Calculated properties

* K2CrI4F (P4/mmm): r2SCAN+U computed band gap 1.2 eV
* Ca4Mn4ScO11 (P1): r2SCAN+U computed band gap 1.3 eV
* Ca2In (Pnma): r²SCAN computed band gap 0.0 eV
* LiHgCl3 (I-4m2), start: r²SCAN: GW (G₀W₀@r2SCAN) computed band gap 3.9 eV
* TmPd4In3 (P4/mmm): PBE (remark: 4f levels left out) computed band gap 0.0 eV
* NaYFe2O6 (P21): r2SCAN+U computed band gap 0.2 eV
* ScSn2NbO6 (Imm2): PBEsol computed band gap 2.0 eV
* V4OF6 (P4/mmm): r2SCAN+U computed band gap 0.3 eV
* BI3 (P63/m): HSE06 computed band gap 3.7 eV
* CsTl2F3 (P31): HSE06 computed band gap 4.6 eV
* Rb2AuAs (Cmcm): r²SCAN computed band gap 1.3 eV
* HfSnO3 (R3m): HSE06 computed band gap 3.7 eV
* NaCaYF6 (P-6): r²SCAN computed band gap 8.5 eV
* W2Be10C7 (P-3m1): r2SCAN+rVV10 computed band gap 0.0 eV
* LiBO2 (P21/c), no spin: r²SCAN computed band gap 6.2 eV; vs measured: LiBO2 (P21/c): optical gap = 7.56 eV (vacuum-UV transmission cutoff)
* Y4GeTe4 (P-3m1): HSE06 computed band gap 0.3 eV
* V2WBr12 (P-31m): r2SCAN+U+rVV10 computed band gap 1.0 eV
* LiBiF4 (Pmmn): HSE06 computed band gap 6.0 eV
* Cs2TiSe3 (Cmcm): HSEsol computed band gap 1.7 eV
* TlPb2F5 (Cmcm): HSE06 computed band gap 4.7 eV
* MnVO3 (Im-3): r²SCAN computed band gap 0.0 eV
* TiOsSb (P4/nmm): r2SCAN+rVV10 computed band gap 0.0 eV
* RaSrLaI7 (C2/m): HSE06 computed band gap 3.4 eV
* SiB3O6 (P-6): HSE06 computed band gap 7.3 eV
* KCoPdF6 (P2/m): r2SCAN+U computed band gap 0.4 eV
* KNaCr2F6 (P21): PBE computed band gap 0.2 eV
* ordered Ba0.5Ca0.5Cl2 (P21/c): r2SCAN+rVV10 computed band gap 5.5 eV
* Al3B2P3O12(PO4)2 (I-4): HSE06 computed band gap 8.0 eV
* Tl3Cd2AsI4 (P-4m2): HSE06 computed band gap 1.1 eV
* Hf2Zr2Zn3 (I4/mmm): r²SCAN computed band gap 0.0 eV
* ClF (P21/c): HSE06 computed band gap 3.8 eV
* NaGaSn2 (C2221): HSE06 computed band gap 0.5 eV